Computed values

When monoclinic ordered In0.125Al0.875As0.875Sb0.125 (space group Cm) is calculated with mBEEF (remark: doubtful: it includes the strain energy of another functional's geometry), the formation energy is -0.57 eV/atom. When orthorhombic BaCuZn2 intermetallic (space group Cmcm) is calculated with GGA-PBEsol, the density of states within about 0.2 eV of the Fermi level is 0.498 states/eV per atom. We ran mBJ on tetragonal Mg3BN3 (magnesium boron nitride) (space group P4/mmm) (under biaxial strain of +1% in the (001) plane) and found that its onset of strong absorption (10 per μm) is 4.400 eV, its reflectance at 589 nm is 11.84 %, its refractive index at 589 nm is 2.049, its extinction coefficient at 589 nm is 0.033, its refractive index at 193 nm is 2.322 and its extinction coefficient at 193 nm is 0.525. When NbRhAu (space group I4mm) is calculated with HSE (remark: doubtful: it includes the strain energy of another functional's geometry), the formation energy is -0.41 eV/atom. We ran HSEsol on Mo2Ru7Co (space group P3m1) (remark: doubtful) and found that its volume is 13.3 Å³/atom. When TaNiGe (space group P4/nmm) is calculated with r²SCAN, the reflectance at 589 nm is 48.73 %, the refractive index at 589 nm is 3.848, the extinction coefficient at 589 nm is 2.554, the refractive index at 193 nm is 2.254 and the extinction coefficient at 193 nm is 2.272. When hexagonal CrPt3 intermetallic (space group P63/mmc) (in the CrCo3 lattice) is calculated with GGA-PBEsol, the density of states within about 0.2 eV of the Fermi level is 1.128 states/eV per atom. We ran GGA-PBEsol on hexagonal TiPtIn intermetallic (space group P63/mmc) and found that its formation energy is -0.59 eV/atom. We ran SCAN+rVV10 on SrMnSb2 (space group P4/nmm) (+1.5% biaxial strain in the (001) plane) and found that its magnetic moment is 0.00 μB/atom. When monoclinic PbGe2F6 (space group C2/m) is calculated with SevenNet-l3i5 (machine-learned potential) (remark: doubtful: it relaxed to a cell whose proportions differ from the given one's by over 8%), the formation energy is -2.24 eV/atom. We ran r²SCAN on tetragonal strontium rhodium manganese nitride (Sr2RhMnN) (space group P4/mmm) and found that its volume is 22.5 Å³/atom. We ran HISS on C10H6O6 (space group C2/c) and found that its computed smallest direct gap is 3.558 eV. When tetragonal NaBiS2 (sodium bismuth sulfide) (space group P4/mmm) is calculated with r2SCAN+rVV10, the energy relative to the R-3m structure is 88.34 meV/atom. We ran r2SCAN+rVV10 on hexagonal TiS2 (titanium disulfide) (space group P63/mmc) and found that its volume is 19.6 Å³/atom. When TiS2 (C2/m) is measured, the volume is 39.12 Å³/atom (diffraction). When tetragonal calcium titanium oxide (Ca4Ti3O10) (space group I4/mmm) is calculated with MACE-MPA-0 (machine-learned potential), the formation energy is -3.23 eV/atom. When Ca4Ti3O10 (Pbca) is measured, the formation enthalpy is -5664.7 kJ/mol (298 K). We ran HSEsol on Ta4Ni (space group I4/m) and found that its density of states within about 0.2 eV of the Fermi level is 0.800 states/eV per atom. We ran vdW-DF-cx on MnCoS2 (space group P-4m2) and found that its density of states within about 0.2 eV of the Fermi level is 0.672 states/eV per atom and its mean Fermi velocity is 2.245 10⁵ m/s. When tetragonal Ga5SiTe4 (space group I4/m) is calculated with PET-OMat-S (machine-learned potential), the lowest optical phonon at the zone centre (negative if imaginary) is -35.95 cm⁻¹. When cubic MgMnIrPt intermetallic (space group F-43m) is calculated with GGA-PBEsol (remark: not the ground state), the volume is 14.2 Å³/atom. We ran r²SCAN on B2 iron rhodium and found that its density of states within about 0.2 eV of the Fermi level is 0.848 states/eV per atom, its mean Fermi velocity is 3.246 10⁵ m/s, its spin polarisation near the Fermi level is -82.04 %, its shear modulus (Hill average) is 86.51 GPa, its Young's modulus (Hill average) is 229.6 GPa and its elastic constant C11 is 306.4 GPa. Measurements on it find a Young's modulus of 170 GPa (measured Young's modulus). When hexagonal Hf3RhMn2Al3 intermetallic (space group P-62m) is calculated with GGA-PBEsol, the formation energy is -0.45 eV/atom. When hexagonal lanthanum copper hafnium selenide (La3CuHfSe7) (space group P63) is calculated with GGA-PBEsol (remark: doubtful: it relaxed to a cell whose proportions differ from the given one's by over 8%), the volume is 25.4 Å³/atom. We ran r²SCAN on Na4K2I5Cl (space group C2/m) (+1.2% shear strain between [010] and [001]) and found that its hole mass (harmonic mean over directions) is 0.993 m_e and its shear stress is 0.076 GPa. We ran r2SCAN+D3(BJ) on triclinic AgSb2F12 (silver(II) hexafluoroantimonate) (space group P-1) (under biaxial strain of -1.6% in the (001) plane) and found that its longest distance from Ag to its first shell of neighbours is 2.129 Å and its strain normal to the (001) plane is 1.322 %.